Simulation summary

Compound	Space group	System	Method	Calculated band-gap energy [eV]	observed
Ga2Al2As3Sb	C2	-2% biaxial strain in the (001) plane	HISS	1.81	-
TlGaF6	R-3	-	r²SCAN+D3(BJ)-ATM	3.63	-
Ta2HfW5	Pmm2	-	r²SCAN+SOC	0.00	-
CdI2-type TiTe2	-	+4.5% shear deformation between [1-100] and [11-20]	HISS	0.00	unstrained TiTe2 (P-3m1): band gap = 0 eV (metallic, no gap)
WTiMo2Te8	Pmm2	at 1.5 gigapascals	rVV10	0.00	-
Mg3V2O8	R-3m	-	hybrid DFT (HSE06)	4.98	Mg3V2O8 (Cmce): optical gap = 3.85 eV (fundamental absorption boundary, optical absorption)
Ga3PN2	Cmc2_1	at the lattice parameters of Ga3AsN2	DSH	2.79	-
NbAuZn2	Cmmm	-	hybrid DFT (HSE06)	0.00	-
pyroxene-type BiGaO3	-	-	WC	1.88	-
TaTiNi2Ge4	P4mm	at 10 GPa	DFT (r2SCAN)	0.00	-
CaZrN2	R-3m	at 4 gigapascals	DFT (LDA)	0.35	-
ScGa4AlAs6	P3m1	-	DD-RSH-CAM	1.54	-
ordered Rb0.5K1.5N2F	Cm	at 5 gigapascals	hybrid DFT (HSE06)	0.00	-
InBNAs	R3m	+1.5% shear deformation between [1-100] and [0001]	DFT (PBEsol)	0.00	-
Li2TlAs	Fm-3m	at the lattice parameters of Li2TlSb	DFT (LDA)	0.00	-
KGaSnSeS3	P1	-	DFT (PBEsol)	1.90	-
Pt2AuMg3	P4/mmm	at 3 gigapascals	hybrid DFT (HSE06)	0.00	-
Mn2CoAl	F-43m	(110) biaxial strain, ε∥ = +3%, ε⊥ = 0	WC	0.00	-
GeBi4Te7	P-3m1	-2% biaxial strain in the (0001) plane	M06	1.76	unstrained GeBi4Te7 (P-3m1): band gap = 0.22 eV (0 K)
ZrCdAg2	I-4m2	-	optB88-vdW	0.00	-
Au4AgIn	C2/m	-	HISS+SOC	0.00	-
Zn3Se2Te	P3m1	-	r²SCAN0	2.48	-
CuAuCdGeS3Te	P1	-	hybrid DFT (HSE06)	1.08	-
Al5As2Sb3	I-4m2	-1% biaxial strain in the (001) plane	DFT (PBEsol)	0.71	-